Computed values

Within r²SCAN, tetragonal MnIrAl2 in P4/mmm is found to have a volume of 14 Å^3/atom. trigonal SrMg2N2 in P-3m1 (start: r²SCAN) was studied in G0W0@r2SCAN, where its minimum direct band gap E_g (G0W0 on r2SCAN) equals 3.36 eV and its minimum direct gap minus fundamental gap from G0W0 on top of r2SCAN equals 0.00 eV. triclinic Sc4Zr3O12 in P-1 was studied in r2SCAN+rVV10, where its magnetic moment per atom equals 0.0 μB/atom. The (101) surface of monoclinic Tl2ThTe3 in P21/m was studied in r2SCAN+rVV10 (remark: perhaps lowered by a distortion), where its γ_surf equals 0.3 J/m^2. The (103) surface of triclinic Bi12NiIn3O28 in P1 was studied in r²SCAN, where its γ_surf equals 0.7 J/m^2. orthorhombic SiAs2 in Pbam was studied in vdW-DF-cx, where its volume equals 22 Å^3/atom. In the lab, SiAs2 (Pa-3) shows a volume of 18.21 Å³/atom (diffraction). Ag8Cd4HfSi3Te8Se8 in C2 was studied in r2SCAN+rVV10, where its formation energy per atom equals -0.3 eV per atom. The (131) surface of monoclinic Y3SnTe2 in C2/c was studied in r²SCAN, where its γ_surf equals 0.5 J/m^2. Within r²SCAN, the (100) surface of monoclinic La16OsO16Se3S8 in Cm is found to have a γ_surf of 0.7 J/m^2. Within r²SCAN, the (151) surface of orthorhombic LiPdCd3 in Cmcm is found to have a work function Φ of 4.1 eV. LiLaCuGe2 in I-4m2 was studied in r²SCAN, where its magnetic moment per atom equals 0.0 μB/atom. Ir3Si in I4/mcm was studied in r²SCAN, where its E equals 326 GPa.